Benchmark for SmCoGa (Pnma)

Volume. Calculations give 21.39 Å³/atom with DFT (PBE). Experiment gives 18.65 Å³/atom (diffraction).